Simulation summary

| formula | space group | system | theory | remark | result | measured |
|---|---|---|---|---|---|---|
| InS (indium monosulfide) | I4/mmm, tetragonal | - | HSE06+D3(BJ) | - | calculated lowest direct bandgap 1.782 eV | InS (orthorhombic, Pnnm): smallest direct gap = 2.58 eV (single crystal, 10 K, optical absorption) |
| H5NBr2 | Imm2, orthorhombic | at 2 GPa | LDA | - | calculated Eg 5.57 eV | - |
| Rb2AuCl | Cmcm | - | PET-MAD-S 1.6 (machine-learned potential) | - | cell volume per atom 36.6 A^3/atom | - |
| BaMgAg | P4/nmm | - | HSE12s | - | cell volume per atom 33.2 A^3/atom | - |
| ordered LaCuGe0.5Sn0.5 | P-6m2, hexagonal | - | SevenNet-l3i5 (machine-learned potential) | - | stiffness matrix element C44 26.22 GPa; Hill-averaged Poisson ratio 0.335; longitudinal acoustic velocity (polycrystalline average) 3.714 km s⁻¹; polycrystalline transverse sound velocity 1.850 km s⁻¹; θD from the mean sound velocity 215.3 K | - |
| Mg2Ni | I4/mcm | - | BEEF-vdW | - | min. optical phonon freq. at Γ (imag. as negative) 31.93 1/cm | - |
| CdHg5S4Te2 | P3m1 | - | r2SCAN | without LO-TO splitting | highest phonon wavenumber at q = 0 (without LO–TO splitting) 273 1/cm | - |
| Ba2ScAsO6 | Fm-3m, cubic | - | evGW0@r2SCAN | - | calculated lowest direct bandgap 5.580 eV | - |